Calculated properties

Task: estimate the r2SCAN+D4 result for rhombohedral BiSbSTe2 (R3m) (biaxial ε∥ = +2%, (0001) plane).
Answer: calculated Eg (direct) 0.904 eV

Task: estimate the DFT-LDA result for rhombohedral NbSbCl (R3m).
Answer: average volume per atom 22 A^3/atom

Task: estimate the GGA-PBEsol result for orthorhombic BiIn2Ni6Sb (Pmm2) ((100) plane strained biaxially by +1%, remaining dimensions unchanged).
Answer: electronic DOS in a window of about ±0.2 eV centered on the Fermi energy 0.599 states/eV per atom, strain energy 2.641 meV/atom and direction-averaged in-plane stress σip (positive for tension) 2.734 GPa

Q: What does GGA-PBEsol give for orthorhombic Ni5PtCo2 (Cmmm)?
A: The electronic DOS in a window of about ±0.2 eV centered on the Fermi energy is 1.452 states/eV per atom, the spin polarisation in the vicinity of the Fermi level is -76.61 % and the max. atomic spin moment ms is 1.710 μ_B.

Task: estimate the PBE+D3 result for cubic InSr3 (Fm-3m).
Answer: average volume per atom 40 A^3/atom

Q: What does r2SCAN meta-GGA give for rhombohedral GaInNi4Mn2 (R-3m)?
A: The electronic DOS in a window of about ±0.2 eV centered on the Fermi energy is 0.680 states/eV per atom, the spin polarisation in the vicinity of the Fermi level is -47.30 % and the max. atomic spin moment ms is 3.755 μ_B.

Q: What does GGA-PBE give for tetragonal Ca6PBiCl6 (P4/mmm)?
A: The mass density is 2.830 g cm⁻³, the mean nearest-neighbour distance is 2.869 angstrom, the lattice constant a is 5.889 angstrom, the cell parameter along the c axis is 11.72 angstrom and the ⟨d⟩ from the Bi site to its 6 NNs is 2.996 angstrom.

Q: What does WC give for cubic TiBaO3 (Pm-3m)?
A: The CBM effective mass is 0.60 m₀.
When TiBaO3 (P4mm) is measured, the electron mass is 6.5 m_e.

Task: estimate the GGA-PBEsol result for orthorhombic Zr2SrBaO6 (Pmm2) (uniaxially strained by -1.5% along [010]).
Answer: lattice constant a 4.167 angstrom, b lattice parameter 8.181 angstrom, cell parameter along the c axis 4.192 angstrom, mass density 5.849 g cm⁻³, mean nearest-neighbour distance 2.198 angstrom and min. Sr–1NN distance 2.692 angstrom

Q: What does rev-vdW-DF2 give for hexagonal Mo3W2NbS6Se6 (P-62m) (uniaxially strained by +3% along [0001])?
A: The strain energy is 2.020 meV/atom and the applied uniaxial stress (σ > 0 for tension) is 1.242 GPa.

Q: What does PET-MAD-S 1.6+D3(BJ) (machine-learned potential) give for trigonal LiAg2Cl2Br (P3m1) (biaxial ε∥ = +1.5%, (0001) plane)?
A: The strain energy is 1.245 meV/atom and the direction-averaged in-plane stress σip (positive for tension) is 0.628 GPa.

Task: estimate the GGA-PBE result for rhombohedral NbTaLi2O6 (R-3).
Answer: harmonic mean of the directional hole effective masses 1.852 m₀

Task: estimate the GGA-PBEsol result for alpha-LiH2N (I-4) (-4.5% biaxial strain in the (110) plane) (remark: doubtful: two programs disagree under PBEsol).
Answer: harmonic mean of the directional hole effective masses 4.209 m₀

Q: What does PET-OMat-S (machine-learned potential) give for ScCd2NbO6 (P4/mmm)?
A: The lowest optical-branch frequency at the BZ center (negative for an imaginary mode) is -223.6 1/cm.

Task: estimate the PBE+D3(BJ) result for hexagonal MoWS4 (P-6m2) (biaxial ε∥ = +1%, (0001) plane).
Answer: strain energy 2.902 meV/atom and direction-averaged in-plane stress σip (positive for tension) 2.830 GPa

Task: estimate the r2SCAN meta-GGA result for Cu.
Answer: electronic DOS in a window of about ±0.2 eV centered on the Fermi energy 0.283 states/eV per atom, average Fermi velocity 11.52 10⁵ m/s, VRH shear modulus G 57.63 GPa, Young's modulus E in the Hill approximation 154.8 GPa, polycrystalline Poisson's ratio ν (Hill average) 0.343 and isotropic aggregate VP 5.119 km s⁻¹
In experiments on it, the shear modulus is 48 GPa (bulk), the Young's modulus is 120 GPa (hard drawn), the Poisson's ratio is 0.33 (fcc, polycrystal) and the longitudinal speed of sound is 4.76 km/s (polycrystal, 295 K).

Task: estimate the RPBE result for tetragonal FeSrCO2 (P4/mmm) (uniaxially strained by -0.75% along [001]).
Answer: average volume per atom 12 A^3/atom

Q: What does DFT-LDA give for orthorhombic Pt2NbSi3 (Pmc2_1)?
A: The formation energy per atom is -0.7 eV/atom.

Q: What does GFN1-xTB (tight binding) give for B4P3N (P-43m)?
A: The VRH shear modulus G is 159.8 GPa, the Young's modulus E in the Hill approximation is 376.9 GPa, the C11 is 366.1 GPa, the C12 is 110.4 GPa, the C44 is 185.6 GPa and the polycrystalline Poisson's ratio ν (Hill average) is 0.179.

Q: What does DFT-LDA give for Cs2FeCdSi6N6 (Fm-3m)?
A: The CBM effective mass is 0.45 m₀.

Q: What does GGA-PBE give for WTiV2O8 (P2/m) (+1.5% uniaxial strain along [001])?
A: The longest W–neighbour distance in the first coordination sphere is 2.018 angstrom and the strain averaged over the two transverse directions is -0.544 %.

Task: estimate the GGA-PBE result for HfSnC2 (P3m1).
Answer: harmonic mean of the directional hole effective masses 0.378 m₀

Task: estimate the PET-OMat-S (machine-learned potential) result for rhombohedral Mn3SeO6 (R3).
Answer: average volume per atom 12 A^3/atom

Q: What does GGA-PBEsol give for monoclinic NiPdCoFe3 (Cm) (uniaxially strained by +2.4% along [001])?
A: The lattice constant a is 8.024 angstrom, the b lattice parameter is 3.529 angstrom, the cell parameter along the c axis is 5.208 angstrom, the mass density is 9.254 g cm⁻³, the mean nearest-neighbour distance is 2.495 angstrom and the min. Ni–1NN distance is 2.481 angstrom.